{"compound": "CrCoPt2", "space_group": "#123", "method": "r2SCAN+SOC", "density of states within about 0.2 eV of the Fermi level [states/eV per atom]": 1.167, "largest spin moment on one atom [μB]": 3.086, "largest orbital moment on one atom, in size [μB]": 0.076}
{"compound": "Sr2Ag2PAs", "space_group": "P-6m2", "method": "HSE12+SOC", "volume [Å³/atom]": 24.2}
{"compound": "Ti8NbVCo2", "space_group": "#139", "system": "+1% biaxial strain in the (001) plane", "method": "HSE06", "calculated band gap [eV]": 0.00}
{"compound": "Ba2LaRuO6", "space_group": "R-3", "measured": "Ba2LaRuO6 (P-1): volume = 15.59 Å³/atom (diffraction)", "method": "HSE06", "remark": "not the ground state", "volume [Å³/atom]": 15.5}